Simulation summary

Formula  Symmetry  Case  Theory  Volume [Å³ per atom]  experiment
TaW2MoP4  P3m1  -  LDA  14  -
trigonal Al2PAs  P3m1  (0001) in-plane biaxial strain of +1.2%  PET-OMAD-S (machine-learned potential)  22  -
cubic ThO2  -  at p = 12 GPa  SCAN  14  ThO2 (Fm-3m) at ambient pressure: volume = 14.63 Å³/atom (diffraction)
tetragonal Sr3Sc2O5Te  P4/mmm  -  LDA  16  -